DFT results

[r²SCAN] VZrC2 [P4/nmm] (remark: doubtful: it includes the strain energy of another functional's geometry): formation energy per atom = -0.64 eV atom⁻¹
[MACE-MPA-0 (machine-learned potential)] TiZr2O6 [Immm]: lowest zone-center optical phonon frequency (negative if imaginary) = -141.8 cm^-1
[rigid-ion Morse (force field)] MgO [Fm-3m], at 3 GPa: volume per atom = 9.4 A^3/atom; vs experiment: MgO (Fm-3m) at ambient pressure: volume 9.33 Å³/atom (298 K, diffraction)
[PBE+D3(BJ)] MoS₂Te₂Ti [P6̄m2], under biaxial strain of +0.75% in the (0001) plane: magnetization M = 0.04 μ_B/atom
[vdW-DF-C09] aluminum nitride: volume per atom = 10.6 A^3/atom; vs experiment: volume 10.43 Å³/atom (diffraction)
[GGA-PBEsol] beta-SrCN2 [R-3m]: volume per atom = 16.9 A^3/atom; vs experiment: volume 17.12 Å³/atom (293 K, diffraction)
[GGA-PBEsol] N₅NbZr₄ [R3̄m]: volume per atom = 11.5 A^3/atom
[rev-vdW-DF2] ordered Sn₀.₅Ge₀.₅O [Cmc2₁]: calculated band gap Eg = 1.52 eV
[GGA-PBE] corundum-type titanium(III) oxide: volume per atom = 10.5 A^3/atom; vs experiment: volume 10.53 Å³/atom (diffraction)
[GGA-PBEsol] tetragonal bilayer strontium ruthenate: mean density of states in a window of roughly ±0.4 eV centred on EF = 0.473 states/eV per atom, spin polarisation of the electronic states near the Fermi level = -14.53 %, maximum local spin moment = 1.163 μB
[GGA-PBEsol] AgGa₂NaS₄ [C2/m], external pressure of 1 GPa: directional harmonic mean hole mass ⟨1/mh*⟩⁻¹ = 0.668 m0
[r²SCAN] PtRu [P6̄m2], under biaxial strain of +1.5% in the (112̄0) plane: unit-cell parameter a = 2.776 angstrom, lattice parameter c = 4.472 angstrom, crystal density = 16.72 g cm⁻³, average distance from each atom to its closest neighbor = 2.716 angstrom, shortest Pt–neighbor distance in the first coordination shell = 2.716 angstrom, maximum first-shell Pt–neighbour separation r_max = 2.776 angstrom
[PBE0@PBE] ordered GaTe₀.₂₅Se₀.₂₅S₀.₅, free-standing 2D crystal, +4% in-plane biaxial strain (remark: doubtful): ionization potential = 6.77 eV
[rigid-ion Morse (force field)] ordered Mg₀.₅Zn₀.₅O [P3m1]: total energy with respect to the Pmn21 structure = 1.08 meV per atom
[GGA-PBEsol] O₄PtRh [Cmmm], uniaxially strained by -0.75% along [010]: strain energy per atom = 0.880 meV per atom, uniaxial tensile stress (negative in compression) = -3.111 GPa
[r²SCAN+rVV10] ordered Hf₀.₂₅Ti₀.₇₅N [C2/m]: calculated band gap Eg = 0.00 eV
[MACE-MPA-0+D3(BJ) (machine-learned potential)] magnesium zirconate [P4mm]: volume per atom = 14.6 A^3/atom
[GGA-PBE] alpha-C₂SiTi₃: volume per atom = 12.1 A^3/atom; vs experiment: volume 11.89 Å³/atom (diffraction)
[DFT-LDA] anatase-type zirconia, uniaxially strained by +1% along [001]: average high-frequency dielectric constant = 4.472, directionally averaged long-wavelength refractive index = 2.115, signed birefringence (nε − nω) = -0.048; vs experiment: unstrained ZrO2 (baddeleyite, P21/c): size of the birefringence 0.07 (greatest minus least index); unstrained ZrO2 (phase not stated): electronic permittivity 4.8 (from refractive index squared), refractive index 2.1 (at 633 nm)
[revPBE] Au₂Ni₃Sn₂ [C2/m], uniaxially strained by -0.75% along [001]: mean density of states in a window of roughly ±0.2 eV centred on EF = 0.696 states/eV per atom
[GGA-PBEsol] ordered FeSe₀.₅Te₀.₅, free-standing 2D crystal: average distance from each atom to its closest neighbor = 2.405 angstrom, z_max − z_min of the atomic positions = 3.416 angstrom, unit-cell parameter a = 3.509 angstrom, average of the 8 shortest interatomic distances from the Fe site = 2.466 angstrom
[r²SCAN] GeO₄Ti [Cmmm]: calculated lowest direct bandgap = 1.649 eV
[rVV10] iron phosphorus trisulfide [C2/m]: maximum local spin moment = 3.296 μB; vs experiment: ordered moment 4.52 μB (monoclinic layered, single crystal, for Fe, 2 K, single-crystal neutron diffraction)
[SCAN] AsGaP₂S₆ [P2₁]: calculated band gap Eg = 1.02 eV